K2Mn2OS2 (I4/mmm, no. 139) by r²SCAN+rVV10 → maximum altermagnetic splitting ΔE_max 1.17 eV, average AM spin splitting 0.508 eV, energy of the lowest non-altermagnetic order relative to the lowest altermagnetic order 0.0 meV per magnetic atom
LiMgNiH6 (F-43m) by DFT-r2SCAN → density 2.54 g cm⁻³, energy relative to the most stable decomposition products 43 meV/atom, cohesion energy 2.64 eV per atom, DOS at E_F 0.19 per eV per atom
ZrRuSi (Pnma, no. 62) by DFT-r2SCAN → E_f -1.0 eV per atom
YCd2 (P4/nmm, no. 129) by DFT-r2SCAN → E_f -0.3 eV per atom
ScSnB2 (P3m1, no. 156) by DFT-r2SCAN → volume per atom 14 Å^3/atom
LiPt2Be (P4/mmm, no. 123) by DFT-r2SCAN → E_f -0.7 eV per atom
Mo2ReSi6 (I4/mmm, no. 139) by DFT-r2SCAN → E_f -0.4 eV per atom
Na2HgO2 (I4/mmm, no. 139) by r²SCANh → volume per atom 15 Å^3/atom [lab value: volume 15.49 Å³/atom (diffraction)]
CaBi2Se2S2 (R-3m) by DFT-r2SCAN → E_f -1.0 eV per atom
TlYCl4 (P2/c, no. 13) by r²SCAN+rVV10 → density 3.97 g cm⁻³, cohesion energy 4.18 eV per atom
BePO3F (P2_1, no. 4) by r²SCAN+rVV10 → energy cost of exfoliation per unit area (ΔE_exf) 15.1 meV/Å²
HgGaCl4 (C2/m, no. 12) by rev-vdW-DF2 → E_f -1.0 eV per atom
U2N2S (P-3m1, no. 164) by DFT-r2SCAN → maximum magnetic moment on an individual atom 1.51 μB, net magnetization 0.00 T, absolute DOS spin polarization at E_F 0.0 %, energy gain of the FM state over the most stable alternative spin configuration -10.2 meV per magnetic atom [lab value: ordered moment 1.4 μB (for U, 4 K, neutron diffraction)]
Tl4InBr5 (R-3m, no. 166) by DFT-HSE06 → calculated E_g 2.1 eV
CsFe2S3 (Cmcm, no. 63) by DFT-r2SCAN → calculated smallest valence-to-conduction band separation at the same k-point 1.42 eV
Y5Fe2Te2 (Cmcm) by DFT-r2SCAN → density 5.82 g cm⁻³, energy relative to the most stable decomposition products 14 meV/atom, cohesion energy 4.53 eV per atom, DOS at E_F 0.41 per eV per atom